NiPt2W [#139]
functional: hybrid DFT (HSE06)
density of states within about 0.2 eV of the Fermi level: 0.452 states/eV per atom
mean Fermi velocity: 4.577 10⁵ m/s

C2HfMoW [#160]
functional: DFT (PBEsol)
lowest optical phonon at the zone centre (negative if imaginary): 97.51 cm⁻¹

CdCs2S2 [#72]
functional: DFT (LDA)
calculated band gap: 2.22 eV

BiNaO6Sn2 [#146]
functional: r²SCAN+D3(BJ)-ATM
volume: 12.8 Å³ per atom

BrI2Li2Na [#139], P = 1 GPa
functional: DD-r²SCANH
calculated band gap: 6.56 eV

AlB4Cd [#71], using the MgAlB4 cell parameters
functional: hybrid DFT (HSE06)
density of states within about 0.2 eV of the Fermi level: 0.107 states/eV per atom

YLuPSbO8 [I-4m2], on the lattice of YLuPAsO8
functional: DFT (PBEsol)
lowest optical phonon at the zone centre (negative if imaginary): -72.05 cm⁻¹
mean electronic relative permittivity: 3.744
long-wavelength refractive index (mean over directions): 1.935
birefringence (extraordinary less ordinary index): 0.110

CoIrAg [I4mm]
functional: BEEF-vdW
energy of formation: 0.28 eV per atom

ordered ZnIn0.5Al1.5O4 [#166]
functional: DFT (r2SCAN)
hole mass (harmonic mean over directions): 1.772 m_e

SrYRu2Ge2 [P4mm]
functional: PET-OMAD-S (machine-learned potential)
bulk modulus: 63 GPa

ordered Sn0.125Ge0.25Si0.625 [#25], (100) plane strained biaxially by -1.2%
functional: DFT (r2SCAN)
calculated smallest direct gap: 0.336 eV

Ge2Si2TiW [#22]
functional: LDA (VWN)
density of states within about 0.2 eV of the Fermi level: 0.391 states/eV per atom

D022 TaPd3 [I4/mmm], +3% biaxial strain in the (001) plane, other dimensions held
functional: revTPSS
calculated band gap: 0.00 eV

NiZrF6 [Fm-3m]
functional: DFT (PBEsol)
remark: without LO-TO splitting
top optical phonon: 657 cm⁻¹

MgO3Zn2 [#156], P = 5 GPa
functional: PBE0
calculated smallest direct gap: 3.764 eV
experiment: MgO3Zn2 (alloy, P63mc): band gap 3.99 eV (film, optical transmission)

Ba2Bi [#139]
functional: DFT (PBEsol)
calculated band gap: 0.00 eV

ordered PbS0.5Se0.25Te0.25 [#99]
functional: DFT (r2SCAN)
volume: 30.0 Å³ per atom

AgAsGa2Te2 [#119]
functional: SevenNet-0 (machine-learned potential)
volume: 28.9 Å³ per atom

Cu2O4ScY [#164]
functional: rev-vdW-DF2
volume: 14.1 Å³ per atom

Si2SeS2 [Cc]
functional: DFT (PBEsol)
mean electron mass: 1.32 electron masses

FH2K2Na [#8], (001) plane strained biaxially by -1.2%
functional: DFT (r2SCAN)
lowest optical phonon at the zone centre (negative if imaginary): 61.72 cm⁻¹
mean electronic relative permittivity: 2.429
long-wavelength refractive index (mean over directions): 1.558

Ag2HgCl2Br2 [C2]
functional: DFT (LDA)
mean electron mass: 0.27 electron masses

Ga5InN6 [#156]
functional: DFT (PBEsol)
lowest optical phonon at the zone centre (negative if imaginary): 59.67 cm⁻¹

GeLuNO2 [#74]
functional: TASK
hole mass (harmonic mean over directions): 0.784 m_e

zinc-blende Si0.5Ge0.5 [#216], uniaxial [110] strain of +2.25%
functional: GFN1-xTB (tight binding)
volume: 23.4 Å³ per atom

AgGaI4 [#82], P = 3 GPa
functional: hybrid DFT (HSE06)
calculated smallest direct gap: 3.118 eV

NiPd5 [P-62m]
functional: SevenNet-l3i5 (machine-learned potential)
lowest optical phonon at the zone centre (negative if imaginary): 87.59 cm⁻¹

AgNO3 [P21212]
functional: DFT (r2SCAN)
remark: doubtful: it includes the strain energy of another functional's geometry
energy relative to the R3c structure: 19.54 meV/atom

MnAl [Pm-3m], -0.8% biaxial strain in the (110) plane
functional: DFT (r2SCAN)
net moment: 1.63 μB per atom

Ta2TiW3 [Cmmm]
functional: DFT (r2SCAN)
density of states within about 0.2 eV of the Fermi level: 1.013 states/eV per atom
Drude plasma energy (mean over directions): 6.711 eV
resistivity times mean free path, ρλ (mean over directions): 6.600 10⁻¹⁶ Ω m²

TiCuAl5 [P4/mmm]
functional: hybrid DFT (HSE06)
calculated band gap: 0.00 eV

Cs2GeHgSe4 [#121]
functional: DFT (PBEsol)
calculated smallest direct gap: 1.673 eV